1. (10-10) NiMoP2 surface [P63/mmc], 8.7 Å film: r2SCAN WF 5.02 eV
2. (010) NaNO2 surface [Imm2], 10.8 Å film: PBEsol electron affinity (EA) 4.30 eV
3. LiGaO2 [P4/mmm]: PBE+D3(BJ) mean atomic volume 8.5 A^3/atom [measured: LiGaO2 (Pna21): volume 10.75 Å³/atom (diffraction)]
4. Ir2P, thin film exposing the (111) face, about 10 Å thick: PBE density of electronic states g(E) within roughly 0.2 eV on either side of the Fermi level 0.339 states/eV per atom
5. (0001) Zr3N2 surface [R-3c], 10.4 Å film: PBEsol density of electronic states g(E) within roughly 0.2 eV on either side of the Fermi level 0.750 states/eV per atom
6. (001) bcc Cr surface, 9.8 Å film: vdW-DF2 (remark: doubtful) magnetic moment 0.53 μB per atom
7. AuInTe2 [R3m]: PBE+D3(BJ) density of electronic states g(E) within roughly 0.4 eV on either side of the Fermi level 0.217 states/eV per atom
8. 1T-SnS2: r2SCAN+rVV10 reciprocal of the direction-averaged inverse hole effective mass 0.881 m0